First-principles data

Crystal	Space group	Case	measured	Functional	Remark	Result
IrNi	Pmmn	on the lattice of IrRh	-	r2SCAN meta-GGA	-	electron-phonon coupling strength λ 0.375; electronic MFP λ_e (T = 300 K) 3.915 nm
LuVO₄ (lutetium vanadate)	P2/c, No. 13	-	LuVO4 (I41/amd): volume = 12.80 Å³/atom (298 K, diffraction)	WC	-	average volume per atom 11 Å³/atom
AuInSe₂	P1, No. 1	-	-	r2SCAN meta-GGA	-	direction-averaged hole mass m_h (harmonic mean) 1.107 m₀; highest Γ-point phonon frequency of the simulation cell 236.4 cm⁻¹
HgPt₃Al₈	Pm3̄m, No. 221	-	-	HSE06 hybrid DFT	-	lowest zone-centre optic mode frequency (negative when imaginary) 87.93 cm⁻¹
YInN₂	I4₁/amd, No. 141	-	-	DFT (PBEsol)	-	θ_D from the mean sound velocity 514.6 K
In4Al3P6Sb	Cm	-	-	HISS+SOC	-	calculated band gap 2.1 eV
LaCaPtAl	R3m, No. 160	-	-	r2SCAN meta-GGA	doubtful	mean Fermi speed 2.022 10⁵ m/s
FrAgCu₂Se₂	C2/m, No. 12	+1% biaxial strain in the (010) plane	-	r2SCAN+D3(BJ)	without LO-TO splitting	highest Γ-point phonon frequency 332 cm⁻¹
HfTiAgCu	P4mm, No. 99	-	-	MS2	-	density of states within about 0.2 eV of the Fermi energy 0.577 states/eV per atom; mean Fermi speed 3.970 10⁵ m/s
CaCu2SiTe4	I-42m	-	-	DFT (PBEsol)	without LO-TO splitting	highest Γ-point phonon frequency 353 cm⁻¹
ZrWS₂Te₂	P3m1, No. 156	-	-	vdW-DF2	-	density of states within about 0.2 eV of the Fermi energy 0.371 states/eV per atom
CsKCd₂As₂	C2/m, No. 12	-	-	PET-OMAD-S (machine-learned potential)	-	average volume per atom 32 Å³/atom
Ni₂PdZn₃	P4/mmm, No. 123	-	-	optPBE-vdW	-	average volume per atom 13 Å³/atom
Li (elemental lithium)	Im3̄m, No. 229	+1.2% uniaxial strain along [001]	-	WC	-	basal-plane resistivity scaling figure of merit (ρ_0λ) 9.641 10⁻¹⁶ Ω m²; product of resistivity and electron mean free path along the c direction 9.643 10⁻¹⁶ Ω m²
KRbMg₃GeP₄	P2, No. 3	-	-	DFT (PBEsol)	-	v_t (polycrystal) 2.380 km/s; θ_D from the mean sound velocity 270.8 K
YAuZnIn	F4̄3m, No. 216	-	-	r2SCAN+rVV10	-	density of states within about 0.2 eV of the Fermi energy 0.296 states/eV per atom; mean Fermi speed 10.04 10⁵ m/s
Pb5SnS4Se2	P-3m1	+2.4% biaxial strain in the (11-20) plane	-	r2SCAN meta-GGA	-	strain perpendicular to the (112̄0) plane -1.744 %
TiTaNb₂	F4̄3m, No. 216	-	-	r2SCAN+SOC	-	average volume per atom 18 Å³/atom
Hf₂VTiN₄	Pmm2, No. 25	-	-	DFT (PBEsol)	-	bulk modulus B_0 270 GPa
TiSi₄C₅	I4̄m2, No. 119	-	-	r2SCAN0	-	calculated band gap 2.7 eV
Li₄AuNI₂	Immm, No. 71	-	-	HSE06 hybrid DFT	-	average volume per atom 21 Å³/atom
ScWN₃	R3c, No. 161	-	-	r2SCAN meta-GGA	-	effective mass of electrons 0.60 m₀
Cu2TlAlOSe3	P1	-	-	r2SCANh	-	average volume per atom 20 Å³/atom
antiperovskite Na₃TeH	-	-	-	r2SCAN+rVV10	-	average volume per atom 21 Å³/atom